Calculated properties

W4TiCN4 (#156) was studied in PW91 (remark: doubtful: it includes the strain energy of another functional's geometry), where its formation energy equals -0.4 eV per atom.
Within DFT-PBE, MgH2MoO5 (P-1) (-1% uniaxial strain along [001]) is found to have a lattice constant a of 5.749 Å, a lattice constant b of 5.880 Å, a lattice constant c of 6.928 Å, a density of 3.070 g/cm³, a mean distance to the nearest neighbour of 1.539 Å and a shortest distance from Mg to its first shell of neighbours of 2.045 Å. When MgH2MoO5 (P-1) is measured, a = 5.662, b = 5.861, c = 6.869 Å (diffraction, on the paper's own axes).
Within DFT-PBEsol, PbCaZrSnO6 (#216) is found to have a formation energy of -2.4 eV per atom.
Within DFT-PBEsol, Hf2Sn2S7Se (Cm) (+3% uniaxial strain along [001]) is found to have an energy relative to the unstrained cell of 3.531 meV/atom and a uniaxial stress, positive in tension of 1.564 GPa.
PbSi5C6 (#156) (biaxial ε∥ = -1.2%, (0001) plane) was studied in DFT-PBE, where its lattice constant a equals 3.157 Å, its lattice constant c equals 15.93 Å, its density equals 5.071 g/cm³, its mean distance to the nearest neighbour equals 1.908 Å, its shortest distance from Pb to its first shell of neighbours equals 2.132 Å and its longest distance from Pb to its first shell of neighbours equals 2.310 Å.
Within WC, Co2CuAl (P-6m2) is found to have a density of states within about 0.2 eV of the Fermi level of 1.183 states/eV per atom, a mean Fermi velocity of 2.060 10⁵ m/s, a spin polarisation near the Fermi level of -56.33 % and a largest spin moment on one atom of 1.204 μB.
strontium hafnium tin oxide (Sr2HfSnO6) (#87) was studied in DFT (LDA) (remark: doubtful), where its hole mass (harmonic mean over directions) equals 2.507 m_e.
Within PET-OMat-S (machine-learned potential), GaAl2P2N (#44) is found to have a lowest optical phonon at the zone centre (negative if imaginary) of 110.7 cm⁻¹.
lead zirconium tin oxide (Pb2ZrSnO6) (#25) (-0.75% [100] uniaxial strain) was studied in DFT-PBE, where its mean electron effective mass equals 0.37 electron masses.
hcp silver (biaxial ε∥ = -3.6%, (0001) plane) was studied in DFT (r2SCAN), where its volume equals 17 Å³ per atom. Experimentally, unstrained Ag (P63/mmc) has a volume of 17.81 Å³/atom (diffraction).
inverse spinel magnesium gallate (#74) (-2.4% strain along [010], no Poisson relaxation) was studied in HSE06@PBE, where its calculated smallest direct gap equals 4.693 eV.
cobalt platinum nickel silicide (CoPtNi2Si4) (#6) ((001) in-plane biaxial strain of +2%, no out-of-plane cell relaxation) was studied in DFT-PBEsol, where its density of states within about 0.2 eV of the Fermi level equals 0.299 states/eV per atom, its energy relative to the unstrained cell equals 13.53 meV/atom and its mean in-plane stress, positive in tension equals 8.347 GPa.
Within Stillinger-Weber (force field), HgZn2SeTe2 (P3m1) (+1.5% biaxial strain in the (10-10) plane) is found to have a volume of 29 Å³ per atom.
strontium europium carbide (SrEu2C18) (#123) was studied in PBE+U, where its net magnetic moment equals 0.7 μB per atom.
CdCl2-type nickel chloride (#166) was studied in LDA (VWN), where its largest spin moment on one atom equals 1.412 μB. Experimentally, it has an ordered moment of 2.11 μB (CdCl2 type, for Ni).
Ga2AlAs2Sb (#156) was studied in DFT-PBEsol, where its shear modulus (Hill average) equals 35.49 GPa, its Young's modulus (Hill average) equals 89.43 GPa, its elastic constant C11 equals 114.4 GPa, its elastic constant C12 equals 39.99 GPa, its elastic constant C13 equals 31.00 GPa and its elastic constant C33 equals 125.5 GPa.
RuSTe (Cm) (+1% biaxial strain in the (001) plane) was studied in DFT-PBEsol, where its calculated band gap equals 0.0 eV.
Within DFT-PBE, ReO3-type aluminum fluoride (initialized in Pm-3m symmetry) is found to have a static dielectric constant of 5. Experiment gives AlF3 (R-3c) a static permittivity of 6.
Within DFT (LDA), ordered PdSe1.5S0.5 (#4) (remark: doubtful: it includes the strain energy of another functional's geometry) is found to have a formation energy of -0.3 eV per atom.
ordered Hg0.5Zn0.5O (#156) was studied in hybrid DFT (HSE06), where its calculated smallest direct gap equals 0.359 eV.
Within DFT-PBEsol, Al2O3 (R3m) is found to have a mean electron effective mass of 0.37 electron masses.
the Ca-Mg-Sn compound CaMgSn2 (#123) was studied in DFT-PBEsol (remark: doubtful), where its mean Fermi velocity equals 7.046 10⁵ m/s.
Within rVV10, Cd5Ge3O8 (Cm) is found to have a mean distance from the Cd site to its 4 nearest neighbours of 2.280 Å.
Within GW (G₀W₀@PBEsol), ordered Al0.25In0.75P (#215) (+2% strain along [110], no Poisson relaxation) is found to have a calculated band gap of 1.6 eV. Experiment gives Al0.25In0.75P (alloy, P63mc) a band gap of 2.05 eV (nanostructure, 300 K, cathodoluminescence).
calcium zirconium tin oxide (Ca2ZrSnO6) (#123) was studied in rigid-ion Morse (force field), where its lowest optical phonon at the zone centre (negative if imaginary) equals -208.2 cm⁻¹.
Within DFT-PBE, ordered CoGe0.5Si0.5 (#123) is found to have a density of states within about 0.2 eV of the Fermi level of 0.533 states/eV per atom, a mean Fermi velocity of 3.735 10⁵ m/s, a spin polarisation near the Fermi level of -18.08 % and a largest spin moment on one atom of 0.514 μB.
Within DFT-PBE, the Ti-Co-Ag-Al compound TiCoAgAl (#99) is found to have a density of states within about 0.2 eV of the Fermi level of 0.823 states/eV per atom, a mean Fermi velocity of 2.868 10⁵ m/s, a spin polarisation near the Fermi level of 26.17 %, a largest spin moment on one atom of 0.461 μB, a Drude plasma energy (mean over directions) of 4.113 eV and a Drude plasma energy (in the basal plane) of 4.457 eV.
Within revTPSS, the Co-Pd-Sn compound Co3Pd4Sn4 (#156) is found to have a density of states within about 0.4 eV of the Fermi level of 0.754 states/eV per atom, a spin polarisation near the Fermi level of 0.28 % and a largest spin moment on one atom of 1.161 μB.
Within DFT-PBEsol, manganese platinum cobalt boride (MnPt2CoB2) (#8) (constrained to the MnFe2CoB2 lattice) is found to have a mean distance to the nearest neighbour of 2.021 Å and a mean distance from the Pt site to its 15 nearest neighbours of 2.452 Å.
Within rSCAN, double perovskite Cs2KAgF6 (remark: doubtful: it includes the strain energy of another functional's geometry) is found to have a formation energy of -2.3 eV per atom.
Within DFT-PBEsol, the Co-Rh compound CoRh3 (#65) (constrained to the CoCu3 lattice) is found to have a density of states within about 0.2 eV of the Fermi level of 1.631 states/eV per atom, a mean Fermi velocity of 3.067 10⁵ m/s, a spin polarisation near the Fermi level of -32.70 % and a largest spin moment on one atom of 1.444 μB.
Within DFT (LDA), the Co-Cu compound CoCu (#221) (under an applied pressure of 10 GPa) is found to have a calculated band gap of 0.0 eV.